* MgNiAu6 (space group P4/mmm), Ca substituting for Mg, 1 in 4: DFT (r2SCAN) electronic DOS in a window of about ±0.4 eV centered on the Fermi energy 0.473 states/eV per atom
* cubic Pd16Se7 (space group I-43m), manganese substituting for palladium (6-fold site), 1 in 32: DFT (PBEsol) electronic DOS in a window of about ±0.4 eV centered on the Fermi energy 0.545 states/eV per atom, spin polarization near the Fermi level 2.20 %, total spin moment m_s of the cell 4.557 μ_B, largest on-site spin moment 3.971 μ_B
* orthorhombic Ba3SrRh2H10 (space group Pmm2): PET-OMat-S (machine-learned potential) v_t (polycrystal) 1.975 km/s, Debye temperature from elastic constants 260.4 K
* (010) monoclinic RbCl2F surface (space group Cm), 4.6 Å film: DFT (r2SCAN) calculated lowest direct bandgap 3.495 eV
* Y3Cu9Al2 (space group C2/m), neutral Cu vacancy (6-fold site), 28-atom cell: DFT (r2SCAN) mean outward relaxation of the nearest neighbours around the defect 0.029 Å, maximum host-atom displacement Δr_max 0.221 Å
* (11-20) rhombohedral InGa2AlO6 surface (space group R-3), 10.3 Å film: TM (remark: doubtful: it includes the strain energy of another functional's geometry) surface energy 1.48 J m⁻²
* (10-10) hexagonal IrAl6Si2 surface (space group P-62m), 11.5 Å film: DFT (LDA) electronic DOS in a window of about ±0.2 eV centered on the Fermi energy 0.278 states/eV per atom
* monoclinic Li2CrCl4 (space group C2/c), neutral oxygen interstitial, 28-atom cell: DFT (PBEsol) (remark: not the ground state) total spin moment m_s of the cell 14 μ_B, largest on-site spin moment 3.434 μ_B
* (100) tetragonal Co2ZrGe2 surface (space group I4/mmm), 7.5 Å film: hybrid DFT (HSE06) E_vac − E_F 4.35 eV
* GaAlAsSb (space group P3m1), neutral Al vacancy (next to 3 As and 1 Sb), 36-atom cell, from the pure elements: DFT (LDA) (remark: doubtful: it includes the strain energy of another functional's geometry) defect formation energy 3.46 eV
* hexagonal VIr3 (space group P63/mmc): MACE-MPA-0 (machine-learned potential) volume 14.0 Å3/atom; vs measured: VIr3 (Pm-3m): volume = 13.83 Å³/atom (diffraction)
* tetragonal MgLi2SiSe4 (space group I-42m): DFT (LDA) formation enthalpy -0.96 eV per atom
* orthorhombic Rh2MoWO10 (space group Pmm2): DFT (PBEsol) (remark: doubtful) formation enthalpy -1.40 eV per atom
* HfCoGe (space group Pnma), (001) surface, 7.1 Å film: DFT (LDA) (remark: doubtful: it includes the strain energy of another functional's geometry) surface energy 2.57 J m⁻²
* tetragonal In4SbTe3 (space group I4/mmm): hybrid DFT (HSE06) (remark: doubtful: it includes the strain energy of another functional's geometry) formation enthalpy -0.29 eV per atom
* Ag2In2Sn (space group P4/mbm): DFT (PBEsol) (remark: doubtful) electronic DOS in a window of about ±0.2 eV centered on the Fermi energy 0.456 states/eV per atom
* monoclinic Li5NbO5 (space group C2/c), neutral oxygen vacancy (site 3 of 3), 44-atom cell, from the pure elements: MACE-MPA-0 (machine-learned potential) defect formation energy 5.54 eV
* orthorhombic Nb5B2As (space group Fmmm), neutral nitrogen interstitial, 32-atom cell: rev-vdW-DF2 electronic DOS in a window of about ±0.4 eV centered on the Fermi energy 0.350 states/eV per atom
* (10-10) trigonal SrAgCu2Sb2 surface (space group P-3m1), 15.2 Å film: DFT (r2SCAN) E_vac − E_F 4.45 eV
* Zr6PS9Te2, 2D slab, middle pair: DFT (PBEsol) electron affinity (EA) 5.06 eV
* WPt8 (space group I4/mmm), (001) surface, 7.8 Å film: DFT (r2SCAN) calculated bandgap energy 0.00 eV
* V7Ru5 (space group Cmmm), (010) surface, 12.6 Å film: DFT (r2SCAN) E_vac − E_F 4.76 eV
* orthorhombic Hf2Zr2Al3 (space group Cmmm), neutral aluminum antisite on the hafnium site, 28-atom cell, from the pure elements: PET-MAD-S 1.6 (machine-learned potential) defect formation energy 0.58 eV
* monoclinic Ca3Ga2P4 (space group C2/c): rev-vdW-DF2 calculated largest eigenvalue gap in the neighborhood of the Fermi level 0.937 eV, calculated occupied-unoccupied gap 0.937 eV
* orthorhombic Nb2W3MoC6 (space group Pmm2): SCAN (remark: doubtful: it includes the strain energy of another functional's geometry) formation enthalpy -0.13 eV per atom
* NbSn2S6, neutral niobium vacancy in a sheet, 36-atom cell, from the pure elements: PET-OMAD-S (machine-learned potential) defect formation energy 7.26 eV
* monoclinic MoAl5 (space group C2/c), iron substituting for aluminum (next to 9 Al and 3 Mo), 1 in 30: DFT (r2SCAN) electronic DOS in a window of about ±0.4 eV centered on the Fermi energy 0.224 states/eV per atom, spin polarization near the Fermi level -14.69 %, total spin moment m_s of the cell 2.876 μ_B, largest on-site spin moment 2.664 μ_B
* tetragonal SrMg6AlIn (space group P4mm): DFT (PBEsol) formation enthalpy -0.11 eV per atom
* Cd2SnBr6 (space group C2/m), neutral Sn vacancy, 36-atom cell: revPBE0 calculated occupied-unoccupied gap 2.308 eV
* orthorhombic OsCl4 (osmium(IV) chloride) (space group Cmmm), neutral chlorine vacancy (2-fold site), 30-atom cell: r2SCAN+D3(BJ) total spin moment m_s of the cell 1 μ_B, largest on-site spin moment 1.756 μ_B
* tetragonal RhAu4 (space group I4/m): PET-OMat-S (machine-learned potential) formation enthalpy 0.08 eV per atom
* CaSc4Pd5, (110)-oriented film, about 9 Å thick (on the ordered crystal's own axes), with Sr for the outermost Ca: DFT (r2SCAN) E_vac − E_F 3.20 eV